Calculated properties

PbAt2, sheet, two layers, parallel, At over a deeper At by HSE12 => electron affinity 3.72 eV
WCo4Pt (F-43m) by PET-OMat-S (machine-learned potential) => bulk modulus 176 GPa
GaRhMo3V3 (R-3), (2+2) SL by PBEsol => formation energy -0.20 eV per atom
Ni2BC (Amm2), (3+3) SL by MS-B86bl => volume 8.1 Å³ per atom
In4AuSb (R-3m) by r²SCAN+D3(BJ)-ATM => density of states within about 0.4 eV of the Fermi level 0.391 states/eV per atom
K6OSeS (P-3m1), 2 + 2 superlattice by PBEsol => elastic Debye temperature 250.7 K
TbNaSe2 (R-3m) by PBEsol => net magnetic moment 1.50 μB per atom
rhombohedral perovskite potassium metaniobate by PBEsol => volume 12.8 Å³ per atom [measured: KNbO3 (P4mm): volume = 12.98 Å³/atom (diffraction)]
TaNbPd6 (Pmm2), 1 + 1 superlattice by r²SCAN => mean distance from Ta to its 12 nearest neighbours 2.784 Å
NiTi3 (Pm-3n) by WC => density of states within about 0.4 eV of the Fermi level 1.349 states/eV per atom
ZnIr2YLa (Pmmm), (1+1) SL by vdW-DF-cx => calculated band gap 0.00 eV
In2AlGaSe6 (R3m), 2 + 2 superlattice by rev-vdW-DF2 => volume 25.9 Å³ per atom
AlMn3Cr2 (P4/mmm) by r²SCAN => formation energy 0.14 eV per atom
NbSe2H (R3m) by r²SCAN+D3(BJ) => formation energy -0.88 eV per atom
bismuth selenide iodide (P6_3mc) by LDA => bulk modulus 31 GPa
rutile titanium(IV) oxide (P4_2/mnm) by HSE06 => onset of strong absorption (10 per μm) 4.223 eV, extinction coefficient at 589 nm 0.000, refractive index at 193 nm 2.100 [measured: refractive index = 2.9 (rutile, larger of the two principal indices)]
TaCdZnN3 (Cm), (1+1) SL by PBEsol => volume 13.8 Å³ per atom
PbAgLa (P6_3mc) by PBEsol => volume 26.5 Å³ per atom
ZrNbC (P-3m1), 4 + 4 superlattice by r²SCAN => density 6.954 g/cm³, mean distance to the nearest neighbour 2.242 Å, lattice constant a 3.218 Å, lattice constant c 20.89 Å, mean distance from Nb to its 3 nearest neighbours 2.210 Å, mean distance from Zr to its 3 nearest neighbours 2.290 Å
dizirconium carbide (P-3m1) by PBEsol+SOC => density of states within about 0.4 eV of the Fermi level 0.849 states/eV per atom
IrGaV6 (Pm-3), (1+1) SL by PBEsol => formation energy -0.37 eV per atom
Mg2TaPt3 (P4/mmm) by HSE06 => density of states within about 0.4 eV of the Fermi level 0.335 states/eV per atom
IrGeP (Pmn2_1) by r²SCAN => shear modulus (Hill average) 127.3 GPa, Young's modulus (Hill average) 310.5 GPa, Poisson's ratio (Hill average) 0.220, longitudinal speed of sound in a polycrystal 5.874 km/s, transverse speed of sound in a polycrystal 3.520 km/s, elastic Debye temperature 460.7 K
Ga4TeSeS2 (P3m1), 2 + 2 superlattice by optPBE-vdW => mean electron effective mass 0.17 electron masses